Computed values

[r²SCAN] Ti3Co2PdSi3 [Cm]: DOS within ~0.2 eV of E_F = 0.635 states/eV per atom
[r²SCAN] Ag2Bi2ZrO4Se2 [I4/mmm], +0.75% biaxial strain in the (001) plane: cell parameter a = 3.861 Å, c lattice constant = 24.77 Å, density = 8.516 g/cm³, mean distance to the closest neighbouring atom = 2.465 Å, distance from oxygen to the closest atom in its first coordination shell = 2.292 Å, maximum distance from O to its first-shell neighbors = 2.730 Å
[DSH] Sc2Si4O11 [P-1, no. 2], uniaxial [100] strain of +1.6%, laterally clamped: computed lowest direct band-gap energy E_dir = 8.426 eV
[LAK] LaY2RhPd2Sn3 [Amm2, no. 38]: ΔE_f = -0.88 eV atom⁻¹
[DFT-LDA] YCo2P2 [I4/mmm, no. 139]: K_0 = 177 GPa
[SOGGA] PtCo3Ga4 [R3, no. 146], antiferromagnetic order between adjacent (0001) planes (remark: doubtful: it includes the strain energy of another functional's geometry): relative energy (reference: run with ferromagnetic initial moments) = 24.31 meV per Co atom
[HSE] Sc2GaAlN4 [P4mm, no. 99]: computed lowest direct band-gap energy E_dir = 1.386 eV
[r²SCAN] BaAu2Al2 [P4/nmm, no. 129]: DOS within ~0.2 eV of E_F = 0.575 states/eV per atom
[RPA@r2SCAN] Pb2TiO4 [I4/mmm, no. 139]: ΔE_f = -2.05 eV atom⁻¹
[PET-OMat-S (machine-learned potential)] MgV2O5 [Cmcm, no. 63]: volume per atom = 13.3 Å³/atom
[r²SCAN] BaGa2Se4 [Cccm, no. 66], ε_biax = +2.25% in the (010) plane: direction-averaged hole mass m_h (harmonic mean) = 0.631 m_0, E_strain = 5.800 meV/atom, average of the two in-plane principal stresses (tension taken as positive) = 1.405 GPa
[r2SCAN+rVV10] NiCo2Cu2Al [Imm2], on the lattice of IrCo2Cu2Al: spin polarisation near the Fermi level = -50.17 %, largest single-site spin moment (m_max) = 1.899 μB
[r²SCAN] CoO [F-43m, no. 216], tetrahedral magnetic structure: largest single-site spin moment (m_max) = 2.310 μB; vs experiment: CoO (NaCl type): ordered moment 3.8 μB (for Co, low temperature, type 2 structure, moment 11.5 deg from [001], neutron diffraction)
[r2SCAN+D4] C3H3N7Se3 [P-1, no. 2]: computed band gap = 0.00 eV
[r²SCAN] Mn13Fe3 [Amm2, no. 38], ε_biax = -1.2% in the (100) plane (remark: doubtful: it relaxed to a cell whose proportions differ from the given one's by over 8%): magnetic moment per atom = 3.56 μB/atom
[rVV10] GeCl3F3Si [C2/m, no. 12]: electron effective mass m* = 0.83 m_0
[HSE] BaSr2Li4 [Immm] (remark: doubtful: it relaxed to a cell whose proportions differ from the given one's by over 8%): volume per atom = 39.7 Å³/atom
[r2SCAN+D3(BJ)] CaPO3 [R-3, no. 148]: electron effective mass m* = 0.44 m_0
[GGA-PBEsol] CuAlSe2 [P6_3/mmc, no. 194]: computed band gap = 0.87 eV; vs experiment: CuAlSe2 (chalcopyrite, I-42d): band gap 2.7 eV (298 K)
[non-SCC DFTB+LJ (tight binding)] C4H12Si [Pnma, no. 62], pressure: 6 GPa (remark: doubtful): direction-averaged hole mass m_h (harmonic mean) = 6.982 m_0
[HSE] TmMn2Ge2 [I4/mmm], -3% biaxial strain in the (110) plane: DOS within ~0.2 eV of E_F = 0.306 states/eV per atom, spin polarisation near the Fermi level = -8.43 %, largest single-site spin moment (m_max) = 3.452 μB; vs experiment: unstrained TmMn2Ge2 (I4/mmm): ordered moment 6.63 μB (polycrystal, for Tm, 2 K, neutron powder diffraction)
[MACE-MPA-0 (machine-learned potential)] Lu2CoGa8 [P4/mmm, no. 123]: ΔE_f = -0.47 eV atom⁻¹
[optPBE-vdW] PtCu5 [C2/m, no. 12]: DOS within ~0.2 eV of E_F = 0.327 states/eV per atom
[optB88-vdW] SrPdAl2 [P2_1/m, no. 11]: DOS within ~0.4 eV of E_F = 0.470 states/eV per atom